{"compound": "hexagonal TiS(10-10) surface", "space_group": "P63/mmc", "system": "slab thickness = 5.6 Å", "method": "PBE+rVV10L", "vacuum work function [eV]": 3.95}
{"compound": "tetragonal LaIrSi3(100) surface", "space_group": "I4mm", "system": "slab thickness = 6.4 Å", "method": "DFT (PBEsol)", "vacuum work function [eV]": 4.08}
{"compound": "tetragonal Ir2Cu(101) surface", "space_group": "I4/mcm", "system": "slab thickness = 5.3 Å", "method": "DFT (PBEsol)", "vacuum work function [eV]": 5.17}
{"compound": "cubic ReSTe(001) surface", "space_group": "F-43m", "system": "slab thickness = 10.0 Å", "method": "DFT (PBEsol)", "vacuum work function [eV]": 4.67}
{"compound": "rhombohedral AgAl6(11-20) surface", "space_group": "R-3", "system": "slab thickness = 7.5 Å", "method": "DFT (PBE)", "vacuum work function [eV]": 4.28}
{"compound": "VCl3", "system": "sheet", "method": "RPBE", "vacuum work function [eV]": 5.83}
{"compound": "monoclinic CoSb2(001) surface", "system": "slab thickness = 8.6 Å", "method": "DFT-LDA", "remark": "doubtful", "vacuum work function [eV]": 4.74}
{"compound": "orthorhombic TiWGe2Si2(110) surface", "space_group": "F222", "system": "slab thickness = 4.1 Å", "method": "DFT (PBEsol)", "vacuum work function [eV]": 4.29}
{"compound": "tetragonal CoNiSi4(110) surface", "space_group": "I41/amd", "system": "slab thickness = 7.6 Å", "method": "DFT (PBEsol)", "vacuum work function [eV]": 5.05}
{"compound": "tetragonal NbAs(100) surface", "space_group": "I41md", "system": "slab thickness = 5.2 Å", "method": "DFT (PBEsol)", "vacuum work function [eV]": 4.49}
{"compound": "Ta2WS6", "system": "sheet", "method": "DFT (PBEsol)", "vacuum work function [eV]": 5.91}
{"compound": "rhombohedral C", "space_group": "R-3m", "system": "sheet, 5 layers thick", "method": "r2SCAN meta-GGA", "vacuum work function [eV]": 4.35, "observed": "C (graphene, P63/mmc): work function = 4.6 eV (monolayer)"}
{"compound": "InGaSe2", "system": "point defect Pb_Ga in a sheet, substituted fraction x = 1/9", "method": "DFT (PBE)", "remark": "doubtful", "vacuum work function [eV]": 4.48}
{"compound": "ScGe2SbS5", "space_group": "P3m1", "system": "sheet, 2 layers", "method": "r2SCAN meta-GGA", "remark": "doubtful", "vacuum work function [eV]": 6.59}
{"compound": "Li", "system": "(11-20) film, ≈8 Å thick, Li → Ag substitution at the outermost Li sites", "method": "r2SCAN meta-GGA", "vacuum work function [eV]": 3.98}
{"compound": "tetragonal NiAgCu2(100) surface", "space_group": "I-4m2", "system": "slab thickness = 7.4 Å", "method": "DFT (PBEsol)", "vacuum work function [eV]": 4.74}
{"compound": "orthorhombic W2MoSi6(001) surface", "space_group": "C222", "system": "slab thickness = 13.2 Å", "method": "DFT (PBE)", "vacuum work function [eV]": 4.39}
{"compound": "monoclinic Hf5ZrN6(100) surface", "space_group": "C2/m", "system": "slab thickness = 13.5 Å", "method": "DFT (PBEsol)", "vacuum work function [eV]": 2.41}
{"compound": "Ta2NbGe6", "space_group": "C222", "system": "(001) surface, 6.8 Å film", "method": "DFT (PBEsol)", "vacuum work function [eV]": 4.45}
{"compound": "Ta3NbSe8", "system": "sheet", "method": "rSCAN", "vacuum work function [eV]": 5.64}
{"compound": "Au", "system": "(111) film, ≈12 Å thick, Au → Al substitution at the outermost Au sites", "method": "DFT (PBEsol)", "vacuum work function [eV]": 4.31}
{"compound": "HfTaC2", "space_group": "P4/mmm", "system": "(110) surface, 11.3 Å film", "method": "DFT (PBEsol)", "vacuum work function [eV]": 3.52}
{"compound": "FeNiB2", "space_group": "Pmn21", "system": "(010) surface, 15.6 Å film", "method": "r2SCAN meta-GGA", "remark": "doubtful", "vacuum work function [eV]": 4.39}
{"compound": "Ga6SeS5", "system": "point defect Cd_Ga (site 3 of 6) in a sheet, substituted fraction x = 1/18", "method": "DFT-LDA", "remark": "doubtful", "vacuum work function [eV]": 6.03}
{"compound": "FeSe", "space_group": "P4/nmm", "system": "sheet, 3 layers", "method": "DFT-LDA", "remark": "doubtful", "vacuum work function [eV]": 4.58, "observed": "FeSe (P4/nmm): work function = 5.05 eV (on the (001) face, by laser photoemission, on a cleaved crystal)"}
{"compound": "rhombohedral NbSTe", "space_group": "R3m", "system": "sheet, 2 layers thick", "method": "optB86b-vdW", "remark": "doubtful", "vacuum work function [eV]": 5.11}
{"compound": "monoclinic WAsBr", "space_group": "Pm", "system": "sheet, layer count 1", "method": "rev-vdW-DF2", "vacuum work function [eV]": 4.51}
{"compound": "GeYSbTe4", "system": "sheet", "method": "rVV10", "remark": "doubtful", "vacuum work function [eV]": 3.78}
{"compound": "NiAs-type CrSb(11-20) surface", "space_group": "P63/mmc", "system": "slab thickness = 6.0 Å", "method": "r2SCAN meta-GGA", "vacuum work function [eV]": 4.59}
{"compound": "tetragonal ZrSiTe(100) surface", "space_group": "P4/nmm", "system": "slab thickness = 9.2 Å", "method": "rSCAN", "vacuum work function [eV]": 4.53}
{"compound": "orthorhombic NbWO4(010) surface", "space_group": "Cmmm", "system": "slab thickness = 14.2 Å", "method": "DFT (PBE)", "vacuum work function [eV]": 4.94}
{"compound": "monoclinic Ti2CoPtSi2(010) surface", "space_group": "P21/m", "system": "slab thickness = 7.4 Å", "method": "DFT (PBEsol)", "vacuum work function [eV]": 4.62}